Computed values

* Ba2AgIO6 [#225]: r2SCAN+rVV10 mean atomic volume 14.9 Å³ per atom
* CuSnF6 [#2]: DFT (r2SCAN) mean atomic volume 13.1 Å³ per atom; vs observed: volume = 13.44 Å³/atom (diffraction)
* GaZrSe [Pnma], (101) surface: r2SCAN+rVV10 surface energy σ 1.04 J m-2
* LuNiSi [#62]: DFT (r2SCAN) ρ_calc 9.11 g/cc, signed distance to the hull of all other phases (positive above) -36 meV atom⁻¹, atomization energy per atom 5.42 eV per atom, total density of states (TDOS) at EF 0.46 per eV per atom
* Ac2CoRu3B4 [#5], (100) face, no spin: DFT (r2SCAN) surface energy σ 1.64 J m-2
* LiPO3 [#144]: r2SCAN+rVV10 mean atomic volume 12.5 Å³ per atom; vs observed: LiPO3 (P21/c): volume = 11.91 Å³/atom (diffraction)
* MgIBr [#164]: DD-RSH-CAM with spin-orbit coupling computed bandgap difference (lowest direct − fundamental, DD-RSH-CAM) 0.00 eV
* MoNiB [#63], (010) face: RPBE ΔE_C (RPBE) 1.63 eV, ΔE_O (RPBE) -0.30 eV, RPBE adsorption energy difference E_ads(C) − E_ads(O) 1.93 eV
* Li2SrCaN2 [#11]: DFT (r2SCAN) magnetic moment 0.00 Bohr magnetons per atom
* K3Sb [#194], (10-10) face: r2SCAN+rVV10 surface energy σ 0.26 J m-2
* La2Pd8B [Amm2], interstitial H: DFT (r2SCAN) single-atom hydrogen binding energy in the host 0.07 eV, volume change on inserting one H atom 3.4 Å^3, net cell magnetic moment change ΔM for one added H atom 0.00 μB
* Ni4SiP [#26]: DFT (r2SCAN) mean atomic volume 11.0 Å³ per atom
* CeNiGa2 [Cmcm]: DFT (r2SCAN) max. atomic moment 0.85 μB, saturation magnetic polarisation Js 0.01 T, spin polarization ratio at the Fermi energy (absolute value) 0.0 %, E(lowest non-FM order) − E(FM) -4 meV per magnetic atom
* Bi2SiO5 [#36]: DFT (r2SCAN) electronic contribution to the dielectric constant from r2SCAN 4.55
* PbMgO3 [#148]: r2SCAN+rVV10 ρ_calc 7.69 g/cc, atomization energy per atom 4.52 eV per atom
* Ba2MgH6 [P-3m1]: DFT (r2SCAN) magnetic moment 0.00 Bohr magnetons per atom
* RbAlMo2O8 [#164]: DFT (r2SCAN) heat of formation -2.44 eV per atom
* vacancy-ordered double perovskite Rb2ZrI6 [#225]: hybrid DFT (HSE06) computed Eg (direct) 2.54 eV
* Ta2AlC MAX phase: DFT (r2SCAN) ρ_calc 11.67 g/cc, signed distance to the hull of all other phases (positive above) 5 meV atom⁻¹, atomization energy per atom 7.37 eV per atom, total density of states (TDOS) at EF 0.31 per eV per atom; vs observed: density = 11.82 g/cm³ (theoretical density from lattice parameters)
* 1T-GeS2 [#164]: r2SCAN+rVV10 computed Eg (direct) 1.49 eV
* TbCo2Ge2 [#139]: DFT (r2SCAN) (remark: 4f moments left out) max. atomic moment 0.94 μB, saturation magnetic polarisation Js 0.00 T, spin polarization ratio at the Fermi energy (absolute value) 0.0 %, E(lowest non-FM order) − E(FM) -34 meV per magnetic atom
* C dopant in Al27Ga3In6N36: HSE06 level and multiphonon plus radiative capture, with detailed balance DLTS peak position 741 K
* NaYSi2N4 [I-4]: DFT (r2SCAN) magnetic moment 0.00 Bohr magnetons per atom
* YBi2HO4 [P4/mmm]: DFT (r2SCAN) magnetic moment 0.00 Bohr magnetons per atom
* CsLa3SbTe [#71], (001) face: DFT (PBE) surface energy σ 0.09 J m-2
* CuGaSe2, doped with 10^15 cm⁻³ Be, grown at 350 °C with anion share 1 and copper share 0.9: HSE (33% exact exchange) defect energies with mass action log₁₀ of the hole density in cm⁻³ 17.61, decimal logarithm of the compensation charge density in cm⁻³ 12.51, chemical potential excess over saturation -0.654 eV
* hexagonal Fe2P: DFT (r2SCAN) heat of formation -0.31 eV per atom; vs observed: formation enthalpy = -161 kJ/mol (298 K)
* Ge-doped Al40Ga6In1B1N48 under −2% strain: HSE (32% exact exchange) mixing energy with respect to the strain-free binaries 97 meV per cation
* LiBiO3 [#161]: DFT (r2SCAN) ρ_calc 7.58 g/cc, signed distance to the hull of all other phases (positive above) 9 meV atom⁻¹, atomization energy per atom 3.81 eV per atom
* strained Rh/Co1/Re1/Zn1 heterostructure (ε = +1.5%): DFT (PBEsol) energy cost of straining the magnet and cap 0.700 J m-2
* CrBe [#123]: DFT (PBE) heat of formation 0.04 eV per atom
* gold deposited on the (100) surface of palladium at 580 K and 100 monolayers per second: VASP (PBE) on-terrace diffusion activation energy Ea 0.601 eV, activation energy for step descent 0.497 eV, log₁₀ of the island density N in cm⁻² 12.50, relative exposed seed area (1 ML deposited) 2.01 %, fraction of atoms that exchange places with seed atoms 22.0 %